First-principles data

When Be2TeSe (I-42d) is calculated with r2SCAN, the V/N is 20 Å3/atom. When MgMoO4 (C2/m) is measured, the volume is 13.23 Å³/atom (293 K, diffraction). When MgMoO4 (P21/m) is calculated with r²SCAN+U, the V/N is 13 Å3/atom. We ran r2SCAN on TaW3 (Fm-3m) and found that its V/N is 16 Å3/atom. We ran r²SCAN+U on Cs3 Ni1 O3 (Pbca, orthorhombic) and found that its V/N is 23 Å3/atom. When Rb2K4O (P21/m) is calculated with r2SCAN, the V/N is 62 Å3/atom. When Bi1 In1 Mg2 Te2 (P3m1, trigonal) is calculated with r²SCAN+rVV10, the V/N is 35 Å3/atom. We ran r2SCAN on Ba2 Sr1 Te3 (Immm, orthorhombic) and found that its V/N is 42 Å3/atom. When Ge2 N10 Sc3 Ti4 (P-1, triclinic) is calculated with r2SCAN, the V/N is 11 Å3/atom. When Be1 Cu3 Te4 (I-42m, tetragonal) is calculated with r²SCAN+rVV10, the V/N is 24 Å3/atom. We ran r2SCAN on H2 N6 Zr7 (P6<sub>3</sub>/mmc, hexagonal) and found that its V/N is 11 Å3/atom. In experiments on Pt5Se4 (P21/c), the volume is 18.35 Å³/atom (diffraction). When luberoite (Pt<sub>5</sub>Se<sub>4</sub>) is calculated with r2SCAN, the V/N is 19 Å3/atom. In the lab, Y2O3 (Ia-3) shows a volume of 14.81 Å³/atom (diffraction). When Y2O3 (R-3c) is calculated with HSE06, the V/N is 14 Å3/atom. We ran r²SCAN+rVV10 on Be1 Sn1 Te2 (P3m1, trigonal) and found that its V/N is 28 Å3/atom. In experiments on Bi2 Ge1 O5 (Cmc21), the volume is 14.46 Å³/atom (diffraction). We ran r2SCAN on Bi2 Ge1 O5 (Cmc2<sub>1</sub>, orthorhombic) and found that its V/N is 15 Å3/atom. As measured, SiO2 (C2/c) has a volume of 12.67 Å³/atom (298 K, diffraction). We ran r2SCAN on moganite (SiO2) (C2/c) and found that its V/N is 13 Å3/atom. We ran HSE06 on ZnBe4Te4S (R3m) and found that its V/N is 22 Å3/atom.